Calculated properties

According to DFT-LDA, antiperovskite HgMn3N (remark: not the ground state; doubtful) has a ΔHf of -0.16 eV per atom.
According to TPSS, tetragonal Cu2InNi (#123) has a computed bandgap energy of 0.00 eV.
According to hybrid DFT (HSE06), layered lithium manganese dioxide (remark: not the ground state) has a volume per atom of 9.2 A^3/atom. Experimentally, LiMnO2 (Pmmn) has a volume of 9.23 Å³/atom (diffraction).
At the DFT (PBEsol) level, In2AlAs3 (P-3m1) shows a ρph(300 K) in the ab plane of 40.62 μΩ-cm, a ρph(300 K) along c of 38.53 μΩ-cm, a total EPC strength λ of 1.121 and a mean free path le of conduction electrons at 300 K of 3.019 nm.
According to PET-MAD-S 1.6 (machine-learned potential), rhombohedral Hg2Te5Zn3 (#160) (remark: without LO-TO splitting) has a maximum zone-center phonon frequency (no LO-TO splitting) of 193 cm^-1.
According to hybrid DFT (HSE06), tetragonal CuPS3 (#136) (at p = 6 GPa) has a computed bandgap energy of 2.07 eV. In the lab, CuPS3 (P42/mnm) at ambient pressure shows a band gap of 2.2 eV (298 K, UV-vis diffuse reflectance).
According to HSE06+D3, monoclinic BrCl2Ga (#12) (at p = 6 GPa) (remark: without LO-TO splitting) has a maximum zone-center phonon frequency (no LO-TO splitting) of 459 cm^-1.
At the DFT (r2SCAN) level, chalcopyrite BCuSe2 (ε_[110] = +3%, uniaxial) shows an E(ε) − E(0) of 6.251 meV atom⁻¹ and a uniaxial stress (+ tensile, − compressive) of 3.832 GPa.
According to SevenNet-0 (machine-learned potential), tetragonal BiO2Sc2 (#139) (constrained to the Y2BiO2 lattice) has a lowest zone-centre optic mode frequency (negative when imaginary) of -26.53 cm^-1.
According to hybrid DFT (HSE06), La3GeS2 (Immm) has a computed bandgap energy of 0.00 eV.
According to HISS, rhombohedral KRuF6 (potassium hexafluororuthenate(V)) (#148) has a lowest zone-centre optic mode frequency (negative when imaginary) of 15.77 cm^-1.
According to hybrid DFT (HSE06), tetragonal LiNaSc2Te4 (#82) has a computed bandgap energy of 2.73 eV.